C6H8ClCuN2 (C2/c): calculated and measured properties

Volume
- measured: 10.47 Å³/atom (200 K, diffraction)
- calculated, r2SCAN+rVV10: 9.9 Å³/atom